{"compound": "AgNb₂", "space_group": "I4/mcm, No. 140", "method": "PET-OMat-S (machine-learned potential)", "energy of formation [eV per atom]": 0.46}
{"compound": "CoCuNi₂", "space_group": "P4/mmm, No. 123", "method": "PBEsol", "elastic constant C12 [GPa]": 88.71, "elastic constant C13 [GPa]": 174.4, "elastic constant C33 [GPa]": 292.5, "elastic constant C44 [GPa]": 139.6, "largest spin moment on one atom [μB]": 1.711, "Poisson's ratio (Hill average)": 0.296}
{"compound": "CrSeTe", "space_group": "P3m1, No. 156", "method": "rVV10", "density of states within about 0.2 eV of the Fermi level [states/eV per atom]": 0.553, "mean Fermi velocity [10⁵ m/s]": 4.245, "spin polarisation near the Fermi level [%]": 52.63, "largest spin moment on one atom [μB]": 2.609}
{"compound": "rock-salt HfN", "system": "+0.8% uniaxial strain along [111]", "method": "r2SCAN+SOC", "density of states within about 0.2 eV of the Fermi level [states/eV per atom]": 0.291, "mean Fermi velocity [10⁵ m/s]": 11.01, "Drude plasma energy (mean over directions) [eV]": 9.159, "Drude plasma energy (in the basal plane) [eV]": 9.165, "Drude plasma energy (along c) [eV]": 9.147, "resistivity times mean free path, ρλ (mean over directions) [10⁻¹⁶ Ω m²]": 6.789, "experimental value": "HfN (Fm-3m): plasma energy = 7.3 eV (film, 295 K, Drude-Lorentz fit to published optical spectra), plasma energy = 8.09 eV (film, 295 K, Drude-Lorentz fit to published optical spectra), plasma energy = 8.01 eV (film, 295 K, Drude-Lorentz fit to published optical spectra)"}
{"compound": "Nb₅W₃", "space_group": "R32, No. 155", "method": "HSE06", "volume [Å³ per atom]": 17.4}
{"compound": "beta-MoSi2", "space_group": "P6222", "method": "PET-OMat-S+D3(BJ) (machine-learned potential)", "volume [Å³ per atom]": 13.1, "experimental value": "MoSi2 (I4/mmm): volume = 13.42 Å³/atom (diffraction)"}
{"compound": "LiMg3Zn6Al2", "space_group": "R3m", "method": "PBEsol", "longitudinal speed of sound in a polycrystal [km/s]": 4.847, "transverse speed of sound in a polycrystal [km/s]": 2.533, "elastic Debye temperature [K]": 332.8}
{"compound": "O₆V₂Zn", "space_group": "Amm2, No. 38", "system": "at 8 GPa", "method": "r2SCAN+D3(BJ)", "volume [Å³ per atom]": 13.2, "experimental value": "O6V2Zn (C2) at ambient pressure: volume = 11.07 Å³/atom (diffraction)"}
{"compound": "Ag₃Pt", "space_group": "Pm3̄m, No. 221", "system": "at 4 GPa", "method": "LDA", "remark": "doubtful", "density of states within about 0.2 eV of the Fermi level [states/eV per atom]": 0.305}
{"compound": "C₆MoSi₄Zr", "space_group": "Pmm2, No. 25", "method": "MACE-MPA-0 (machine-learned potential)", "lowest optical phonon at the zone centre (negative if imaginary) [cm⁻¹]": 31.91}
{"compound": "LaTi3", "space_group": "P-6m2", "method": "PBEsol", "remark": "without LO-TO splitting", "top optical phonon [cm⁻¹]": 247}
{"compound": "GeIrRuSi", "space_group": "P4mm, No. 99", "method": "HSE06", "energy of formation [eV per atom]": -0.43}
{"compound": "P₂Pd₂Zr", "space_group": "P3̄m1, No. 164", "method": "PBEsol", "density of states within about 0.2 eV of the Fermi level [states/eV per atom]": 0.621, "shear modulus (Hill average) [GPa]": 60.31, "Young's modulus (Hill average) [GPa]": 161.1, "elastic constant C11 [GPa]": 234.2, "elastic constant C12 [GPa]": 114.8, "elastic constant C13 [GPa]": 137.1}
{"compound": "AlCoLa", "space_group": "C2/m, No. 12", "method": "LAK", "density of states within about 0.2 eV of the Fermi level [states/eV per atom]": 0.576}
{"compound": "In₂TiZn", "space_group": "P4/mmm, No. 123", "method": "rMS-RPBEl", "density of states within about 0.2 eV of the Fermi level [states/eV per atom]": 0.330}
{"compound": "Pb2ZnSnS4", "space_group": "Pmm2", "system": "on the lattice of Pb2CdSnS4", "method": "HISS", "calculated band gap [eV]": 0.29}
{"compound": "AsBaInO₆Sr", "space_group": "F4̄3m, No. 216", "method": "LDA", "volume [Å³ per atom]": 12.4}
{"compound": "Mo₂Nb₃Pd", "space_group": "P4/mmm, No. 123", "method": "r2SCAN-L", "remark": "doubtful: it includes the strain energy of another functional's geometry", "energy of formation [eV per atom]": -0.12}
{"compound": "Ga₂Te₃", "space_group": "I4₁md, No. 109", "system": "on the lattice of In2Te3", "method": "r2SCAN", "mean distance to the nearest neighbour [Å]": 2.658, "mean distance from the Ga site to its 4 nearest neighbours [Å]": 2.715}
{"compound": "rhombohedral AlLaO₃", "system": "+2.4% biaxial strain in the (10-10) plane", "method": "r2SCAN", "energy relative to the unstrained cell [meV/atom]": 13.60, "mean in-plane stress, positive in tension [GPa]": 8.900}
{"compound": "TiW₂", "space_group": "I4/mmm, No. 139", "method": "r2SCAN", "density [g/cm³]": 14.44, "mean distance to the nearest neighbour [Å]": 2.711, "lattice constant a [Å]": 3.163, "lattice constant c [Å]": 9.554, "shortest distance from W to another atom [Å]": 2.676}
{"compound": "ilmenite-type O₃SiZn", "space_group": "R3̄, No. 148", "system": "at 10 GPa", "method": "r2SCAN+D3(BJ)", "remark": "without LO-TO splitting", "top optical phonon [cm⁻¹]": 838}
{"compound": "ordered Sn₀.₂Si₀.₈", "space_group": "C2/m, No. 12", "method": "HSE06", "calculated band gap [eV]": 0.71}
{"compound": "InNiRuSc", "space_group": "F4̄3m, No. 216", "method": "RPA@r2SCAN", "energy of formation [eV per atom]": -0.42}
{"compound": "ordered Sr₀.₇₅Ca₀.₂₅AuAs", "space_group": "C2/m, No. 12", "method": "r2SCAN", "remark": "doubtful: the cell and its end members may not have kept one structure", "energy of mixing from SrAuAs and CaAuAs in the P63/mmc structure [meV/atom]": 4.265}
{"compound": "CsCl-type MnRh", "system": "+0.8% biaxial strain in the (110) plane", "method": "HSE06", "calculated band gap [eV]": 0.00}
{"compound": "Po₃S₄Se₂", "space_group": "P1, No. 1", "method": "SCAN+rVV10", "remark": "doubtful", "mean electron mass [electron masses]": 0.26}
{"compound": "CClO₂Sn", "space_group": "C2/m, No. 12", "method": "PBEsol", "calculated smallest direct gap [eV]": 2.270}
{"compound": "Ag₂AuIn", "space_group": "Pmmm, No. 47", "method": "OFR2", "volume [Å³ per atom]": 17.9}
{"compound": "Ir2Cu2Ni", "space_group": "R-3m", "system": "on the lattice of Ir2Cu2Pd", "method": "PBEsol", "lowest optical phonon at the zone centre (negative if imaginary) [cm⁻¹]": 61.87}
{"compound": "AlCGd₃", "space_group": "Pm3̄m, No. 221", "system": "-1.2% biaxial strain in the (001) plane", "method": "HSE06", "lowest optical phonon at the zone centre (negative if imaginary) [cm⁻¹]": 65.18}
{"compound": "Ge₅Si", "space_group": "P3m1, No. 156", "method": "PET-OMat-S (machine-learned potential)", "volume [Å³ per atom]": 23.2}